- tetragonal Ca₂MgTl₃ (P4/mmm, #123): r²SCAN volume 26.8 Å³ per atom
- Y2O2(O2) (C2/m): HSE volume 13.3 Å³ per atom [observed: Y2O2(O2) (P21/c): volume = 17.16 Å³/atom (diffraction)]
- Cs2PbI2F2 (I4/mmm): r²SCAN+rVV10 volume 33.1 Å³ per atom
- monoclinic KNaAl₂Se₄ (C2, #5): r²SCAN+rVV10 volume 27.2 Å³ per atom
- Hf4Ti2C (P-3m1): r²SCAN volume 18.3 Å³ per atom
- ZrCBr (C2/m): r²SCAN+rVV10 volume 18.8 Å³ per atom
- orthorhombic KCaPt₂P₂ (Imm2, #44): r²SCAN volume 20.6 Å³ per atom
- orthorhombic HI (Cmc2₁, #36): r²SCAN+D4 volume 29.2 Å³ per atom [observed: HI (C2/c): volume = 28.91 Å³/atom (diffraction)]
- orthorhombic YAlSi (Cmcm, #63): GGA-PBEsol volume 19.1 Å³ per atom [observed: volume = 19.57 Å³/atom (diffraction)]
- monoclinic ZrOF₂·6H₂O (P2/m, #10): r²SCAN volume 9.6 Å³ per atom
- rhombohedral CaSnS₂ (R-3m, #166): r²SCAN+rVV10 volume 23.9 Å³ per atom
- In2Te2Se (Cc): r²SCAN+rVV10 volume 34.0 Å³ per atom
- orthorhombic Tl₂CuI₃ (Cmcm, #63), no spin: r²SCAN+rVV10 volume 36.1 Å³ per atom [observed: Tl2CuI3 (Pnnm): volume = 34.17 Å³/atom (diffraction)]
- hexagonal LiLuHg₆ (P-6m2, #187): r²SCAN volume 22.1 Å³ per atom
- tetragonal Ca₅SnSb₂ (I4/mcm, #140): r²SCAN+rVV10 volume 29.9 Å³ per atom
- rhombohedral InHfS₂ (R-3m, #166): r²SCAN volume 24.0 Å³ per atom